| crystal | space group | case | theory | remark | E_vac − EF [eV] | measured |
|---|---|---|---|---|---|---|
| CdI2-type iron diiodide | - | 2D sheet, 3 layers | DFT-PBE | not the ground state | 4.83 | - |
| AuCuSb2 (10-10) surface | P-3m1, no. 164 | 11.3 Å film | DFT-PBE | - | 4.34 | - |
| HfSi | P63/mmc | (10-10) surface, 6.5 Å film | WC | - | 4.54 | - |
| C3NbTa2 (10-10) surface | P-3m1, no. 164 | 5.4 Å film | DFT-PBEsol | - | 4.31 | - |
| C2SiTa (11-20) surface | P3m1, no. 156 | 9.6 Å film | DFT-PBE | - | 3.81 | - |
| ZrTiSi2 | Pmn21 | (100) surface, 7.5 Å film | DFT-PBE | - | 3.72 | - |
| AuGa | Pnma | (100) surface, 6.2 Å film | DFT-r2SCAN | - | 4.46 | - |
| AsPtSr (11-20) surface | P6_3/mmc, no. 194 | 8.6 Å film | DFT-PBE | - | 3.64 | - |
| Al2Ni (11-20) surface | P-3m1, no. 164 | 4.2 Å film | DFT-PBE | - | 4.40 | - |
| elemental antimony (Sb) | - | film with its surfaces parallel to the (11-20) planes, about 11 Å thick, with Sn for the outermost Sb | HSEsol | doubtful: this k-mesh is coarse for a metal | 4.16 | - |
| Ge2S5Sc2 | - | Cl_S center (next to 3 Sc) in a sheet, 1 in 20 | DFT-PBEsol | doubtful | 4.72 | - |
| D022 niobium trialuminide (100) surface | - | 7.6 Å film | DFT-PBEsol | - | 4.39 | - |
| B2 TiZn (110) surface | Pm-3m, no. 221 | 10.9 Å film | DFT-HSE06 | doubtful: the step to a band edge, which was taken from another method's bands, may not hold here | 4.29 | - |
| GaHf2Si (100) surface | Pmn2_1, no. 31 | 5.6 Å film | DFT-PBEsol | - | 4.24 | - |
| GeIr (001) surface | Pnma, no. 62 | 12.5 Å film | r²SCAN+rVV10 | - | 4.77 | - |
| CSi2 (11-20) surface | P3m1, no. 156 | 8.0 Å film | DFT-PBEsol | - | 4.65 | - |
| Si4TiZr (010) surface | Pmmn, no. 59 | 3.6 Å film | PBE+rVV10L | - | 4.20 | - |
| FeB-type titanium monosilicide (010) surface | Pnma, no. 62 | 3.6 Å film | DFT-PBE | - | 4.32 | - |
| manganese bismuthide (MnBi) | P6_3/mmc, no. 194 | (10-10)-oriented surface, 11.0 Å film | DFT-PBEsol | - | 4.31 | - |
| BaCu (10-10) surface | P6_3/mmc, no. 194 | 3.9 Å film | PBE+D3(BJ) | - | 2.63 | BaCu (P63/mmc): work function 2.5 eV |
| CrMo2 (110) surface | I4/mmm, no. 139 | 8.7 Å film | DFT-r2SCAN | doubtful | 4.68 | - |
| SeTe (100) surface | C2, no. 5 | 5.6 Å film | DFT-PBEsol | - | 5.45 | - |
| Al2NP (11-20) surface | R-3m, no. 166 | 4.7 Å film | PBE+D3(BJ) | - | 4.68 | - |
| GeMoSi (100) surface | I4mm, no. 107 | 11.4 Å film | PW91 | - | 4.72 | - |
| orthorhombic palladium monosilicide (001) surface | - | 12.2 Å film | DFT-PBEsol | - | 4.62 | - |
| calcium disilicide (CaSi2) | - | film with its surfaces parallel to the (11-20) planes, about 8 Å thick, with Ba for the outermost Ca | DFT-PBE | - | 2.88 | - |
| C3Ta2V (010) surface | Immm, no. 71 | 4.4 Å film | DFT-PBE | - | 3.28 | - |
| orthorhombic Ag3Sn (100) surface | - | 7.2 Å film | DFT-PBE | - | 4.30 | - |
| SSe5Sn2V | Cm, no. 8 | 2D sheet, 1 layer | DFT (LDA) | doubtful | 5.79 | - |
| WTiO4 | I-4m2 | (100) surface, 3.9 Å film | DFT-PBE | - | 3.96 | - |
| AlInN3Sc (11-20) surface | P3m1, no. 156 | 4.7 Å film | DFT-PBE | - | 4.13 | - |
| Nb2RhGa | Pmmm | (110) surface, 6.9 Å film | DFT-PBE | - | 4.66 | - |